compound, space group, system, method, remark, result, experimental value
stishovite (O₂Si), #136, -, GGA-PBEsol, -, volume per atom 7.9 Å³ per atom, volume = 7.79 Å³/atom (diffraction)
Cu2SeSO8, Amm2, -, PET-OMat-S+D3(BJ) (machine-learned potential), -, volume per atom 11.6 Å³ per atom, -
monoclinic Fe₄Li₃O₈Sb, #12, -, r²SCAN, -, net magnetization 0.00 μB per atom, -
tetragonal Cr₃GaInMn, #99, -, PET-OMat-S (machine-learned potential), without LO-TO splitting, highest Γ-point phonon frequency 317 1/cm, -
CaCdF4, P4/mmm, +0.8% biaxial strain in the (100) plane, GGA-PBE, without LO-TO splitting, highest Γ-point phonon frequency 371 1/cm, -
orthorhombic B₇InN₈, #38, pressure: 2 GPa, GFN1-xTB (tight binding), -, volume per atom 9.9 Å³ per atom, -
trigonal SSe₃Te₂Zn₆, #156, -, GGA-PBE, -, lattice parameter along the a axis 4.129 Å; c lattice constant 20.21 Å; crystal density 5.101 g/cm^3; average nearest-neighbor distance ⟨dNN⟩ 2.481 Å; shortest bond length from Te to its first coordination sphere 2.600 Å; first-shell Te bond distance (max.) 2.666 Å, -
rhombohedral ordered Mg₀.₂₅Cd₀.₅Zn₀.₂₅Se, #160, -, LDA, doubtful: the cell isn't fully relaxed, volume per atom 25.6 Å³ per atom, -
orthorhombic AsGa₃Sb₂, #44, -, GGA-PBEsol, -, E_f -0.17 eV/atom, -
tetragonal Ge₃Nb₅, -, -, GGA-PBE, -, volume per atom 17.0 Å³ per atom, -
orthorhombic OPb, #31, -, r²SCAN, doubtful: it includes the strain energy of another functional's geometry, E_f -1.23 eV/atom, OPb (β (yellow)): formation enthalpy = -51.94 kcal/mol (298 K)
TiTa2WAl8, Imm2, -, GGA-PBE, doubtful: it includes the strain energy of another functional's geometry, E_f -0.20 eV/atom, -
Bi2RuFeO6, R3, "+1.6% uniaxial strain along [0001], other dimensions held", r²SCAN, -, net magnetization 0.60 μB per atom, -
rhombohedral PbSSeZn, #160, -, r²SCAN, doubtful: it includes the strain energy of another functional's geometry, E_f -0.59 eV/atom, -
TaWO4, Cmmm, -, GGA-PBEsol, -, volume per atom 11.4 Å³ per atom, -
SbBN2, P-6m2, -, LDA, -, E_f 1.27 eV/atom, -
tetragonal Ba₂GaO₆Ta, #123, -, MACE-MPA-0 (machine-learned potential), -, C44 94.32 GPa; isotropic Poisson ratio (VRH) 0.247; aggregate compressional wave velocity VP 5.842 km/s; polycrystalline transverse sound velocity 3.384 km/s; θD from the mean sound velocity 465.8 K, -
PtPdNi2, C2/m, -, EAM (force field), -, volume per atom 12.8 Å³ per atom, -
tetragonal InSb, #123, "input structure: Cmmm, No. 65", GGA-PBEsol, -, volume per atom 26.5 Å³ per atom, InSb (F-43m): volume = 33.98 Å³/atom (diffraction)
monoclinic In₆Se₇, #11, [100] axis strained uniaxially by +2%, r²SCAN, -, lattice parameter along the a axis 9.716 Å; b-axis length 4.078 Å; c lattice constant 17.78 Å; crystal density 5.966 g/cm^3; average nearest-neighbor distance ⟨dNN⟩ 2.728 Å; shortest bond length from Se to its first coordination sphere 2.657 Å, "In6Se7 (P21/m): a = 9.433, b = 4.068 Å (300 K, powder X-ray diffraction, on the paper's own axes)"
Co3Ti2Si4, P-3m1, -, r²SCAN, -, electronic density of states near the Fermi level (within about 0.2 eV) 0.627 states/eV per atom, -
tetragonal AgAlCoCu, #119, (001)-plane biaxial strain: -1%, GGA-PBEsol, -, electronic density of states near the Fermi level (within about 0.4 eV) 0.886 states/eV per atom; largest single-site spin moment (m_max) 0.889 μB; E_strain 1.245 meV per atom; average of the two in-plane principal stresses (tension taken as positive) -1.494 GPa, -
WMoN2, P3m1, -1.5% biaxial strain in the (0001) plane, r²SCAN, -, electronic density of states near the Fermi level (within about 0.2 eV) 0.602 states/eV per atom, -
hexagonal LuO₆ScY₂, #187, -, GGA-PBEsol, -, electron effective mass 0.93 m_0, -